First-principles data

[PBE] tetragonal ZrOS (P4/nmm), (100) surface, 19.9 Å film: electron affinity = 4.76 eV
[LDA] GST124, atomically thin sheet (remark: doubtful): electron affinity = 4.96 eV
[PBEsol] InAlPAs (R3m), (112̄0) surface, 10.2 Å thin film: electron affinity = 4.39 eV
[PBE] indium phosphide: lattice constant a = 5.958 Å, density = 4.579 g/cm³, mean distance to the nearest neighbour = 2.580 Å, mean distance from P to its 4 nearest neighbours = 2.580 Å [experimental value: a = 5.869 Å (sphalerite, 298 K), density = 4.8 g/cm³ (given as specific gravity)]
[PBE] magnesium metavanadate (C2/m), (110) surface, 13.0 Å thin film: ionization potential = 7.43 eV
[PBEsol] MgCd₄Te₅ (I4̄m2): bulk modulus = 40 GPa
[PBEsol] Ti₃TlC (Pm3̄m), neutral Tl vacancy defect, 35-atom supercell, referenced to the pure elements: defect formation energy = 3.56 eV
[PBE] beta-cristobalite silica (I4̄2d), F-for-O substitution, on 1 of 16 sublattice sites: lattice constant a = 5.076 Å, lattice constant c = 7.509 Å, mean distance from the doped site to its 2 nearest neighbours = 1.870 Å, change in volume per atom = 3.624 %
[PBEsol] RbFe₂As₂ (I4/mmm), (101) surface, 7.2 Å thin film: surface energy = 0.97 J/m²
[CHGNet 0.3.0 (machine-learned potential)] B20 nickel monosilicide (P2₁3): volume = 11.5 Å³ per atom [experimental value: NiSi (Pnma): volume = 12.15 Å³/atom (diffraction)]
[PBE] Pb₃SeTe₂ (P3̄m1), (112̄0) surface, 6.8 Å thin film: calculated band gap = 0.00 eV
[SevenNet-0 (machine-learned potential)] Sr₄AlTaO₈ (C2/m): energy of formation = -3.01 eV per atom
[LDA] Hg₃Zn₃S₅Se (P3m1), B-for-Zn substitution (site 3 of 3), on 1 of 9 sublattice sites (remark: doubtful: the moment doesn't fit the electron count, so bands are partly filled on this k-mesh): net spin moment of the cell = 0.524 μB, largest spin moment on one atom = 0.046 μB
[PBE+D3(BJ)] Al₃NP₂ (P3m1), (112̄0) surface, 5.4 Å thin film (remark: doubtful: it includes the strain energy of another functional's geometry): surface energy = 1.02 J/m²
[PBE] Mg₂SSe (C2/m), neutral S vacancy defect, biaxial ε∥ = -2.4% in (112̄0) ({110} in cubic indices), 72 atoms/cell, μi from the pure elements (remark: doubtful: it includes the strain energy of another functional's geometry): defect formation energy = 4.12 eV
[PBE0@PBE] CuAu-ordered InGaP₂ (P4̄m2): calculated band gap = 2.11 eV [experimental value: InGaP2 (alloy, F-43m): band gap = 1.9 eV (295 K)]
[r2SCAN] SnGe₂CSi₈ (C2): density = 3.551 g/cm³, mean distance to the nearest neighbour = 2.223 Å, lattice constant a = 5.372 Å, lattice constant b = 16.14 Å, lattice constant c = 5.400 Å, β of the conventional cell = 90.02 °
[PBEsol] HfZrGe₂O₈ (P422) (remark: doubtful): hole mass (harmonic mean over directions) = 2.460 m_e
[PBEsol] delta-tungsten mononitride (P6̄m2): density of states within about 0.2 eV of the Fermi level = 0.501 states/eV per atom, mean Fermi velocity = 7.216 10⁵ m/s
[PBE] magnesium hafnate (R3̄): shear modulus (Hill average) = 75.30 GPa, Young's modulus (Hill average) = 193.5 GPa, elastic constant C11 = 289.9 GPa, elastic constant C12 = 129.2 GPa, elastic constant C13 = 76.00 GPa, elastic constant C33 = 228.9 GPa
[r2SCAN+D3(BJ)] Al₂SeS (R3m), atomically thin sheet, N = 3 layers: ionization potential = 5.94 eV
[r2SCAN] Si₂CGe (R3m), (112̄0) surface, 5.2 Å thin film: density of states at the Fermi level = 0.348 states/eV per atom
[PBEsol] SnSi₂Ge₃ (P3m1), (112̄0) surface, hydrogen-terminated film, 4.0 Å thick: distance between the film's outermost nuclei other than H = 2.179 Å, shortest distance between two atoms other than H = 2.379 Å
[LDA] magnesium alanate (P3̄m1): volume = 11.9 Å³ per atom